Compound	Space group	Method	Volume [Å³ per atom]	observed
bixbyite indium(III) oxide	-	r2SCAN+rVV10	13	volume 12.94 Å³/atom (diffraction)
monoclinic SnSiSeS	P2$_1$/m, No. 11	r2SCAN+rVV10	24	-
monoclinic Cs$_2$Hg$_3$C$_{22}$	P2/m, No. 10	r²SCAN	14	-
trigonal RbKCu$_2$Te$_2$	P$\bar{3}$m1, No. 164	r²SCAN	30	-
cubic RaSnO$_3$	Pm$\bar{3}$m, No. 221	r2SCAN+rVV10	14	-
orthorhombic ZnIBr	Pmmn, No. 59	rev-vdW-DF2	32	-
Nd6U12Pt23	P-3	r²SCAN	22	-
tetragonal Sc$_2$ReSi$_2$	P4/mbm, No. 127	r²SCAN	17	-
epsilon-zinc(II) hydroxide	-	r²SCAN	10	volume 10.69 Å³/atom (diffraction)
Ca3SiO	I41/a	r2SCAN+rVV10	25	Ca3SiO (Pnma): volume 20.98 Å³/atom (diffraction)
tetragonal CuBe$_2$InTe$_4$	I$\bar{4}$2m, No. 121	HSE06+D3	25	-
monoclinic FeAl$_7$(BAs$_4$O$_{16}$)(AsO$_4$)$_5$	C2, No. 5	r2SCAN+U	13	-
Ti5Ge4	Pnma	r²SCAN	16	-
tetragonal MgZr$_3$C$_2$N$_2$	I4/mmm, No. 139	r²SCAN	12	-
orthorhombic Mg$_{12}$Cd$_2$SnTe$_{16}$	Imm2, No. 44	r2SCAN+rVV10	34	-
Co2Th3N5	Immm	r2SCAN+rVV10	13	-